Computed values

Task: estimate the DFT (LDA) result for a nanosheet of 1T-palladium diselenide (3-layer stack).
Answer: work function 5.34 eV
As measured, PdSe2 (puckered pentagonal layered, Pbca) has a work function of 4.88 eV (film, 20 layers, Kelvin probe force microscopy).

Task: estimate the DFT-PBEsol result for a neutral Ba-site vacancy (V_Ba) in Ba2Cu4SnSb3 (P-4m2) (pure-element reservoirs, 30-atom supercell).
Answer: E_form 3.83 eV